| formula | symmetry | system | lab value | theory | remark | result |
|---|---|---|---|---|---|---|
| AlGaSe5 | I-4 | - | - | DFT (PBEsol) | - | lowest zone-centre optic mode frequency (negative when imaginary) 85.32 cm-1; mean clamped-ion dielectric constant 10.78; orientationally averaged refractive index in the long-wavelength limit 3.283; Δn (ne − no) -0.710 |
| Co6Zn3SiGe2 | #65 | - | - | DFT (PBEsol) | doubtful: it relaxed to a cell whose proportions differ from the given one's by over 8% | K0 200 GPa |
| Ga5AlP4As2 | P3m1 | - | - | PET-OMat-S (machine-learned potential) | - | elastic constant C44 34.71 GPa; ν_VRH 0.235; empirically estimated Vickers hardness 6.110 GPa; longitudinal sound speed in the polycrystalline material 5.366 km s⁻¹; polycrystalline shear wave velocity 3.160 km s⁻¹; θD^el 371.1 K |
| Cu2Sb-type MnAlGe | P4/nmm | +1% biaxial strain in the (110) plane | unstrained MnAlGe (P4/nmm): volume 15.15 Å³/atom (diffraction) | HSE12 | doubtful | mean atomic volume 17.1 Å³ per atom |
| ordered MgSe0.5Te0.5 | #123 | - | - | DFT (PBEsol) | without LO-TO splitting | highest-frequency Γ mode without LO–TO splitting 245 cm-1 |
| Ge3La2S6 | #160 | - | - | DFT-LDA | - | mean atomic volume 22.1 Å³ per atom |
| TlCl2Br | #8 | under 4.5 GPa pressure | - | rev-vdW-DF2 | without LO-TO splitting | highest-frequency Γ mode without LO–TO splitting 254 cm-1 |
| TiTaCo2Si2 | Amm2 | -3.6% biaxial strain in the (010) plane, other dimensions held | - | DFT (PBEsol) | - | lowest zone-centre optic mode frequency (negative when imaginary) 121.6 cm-1 |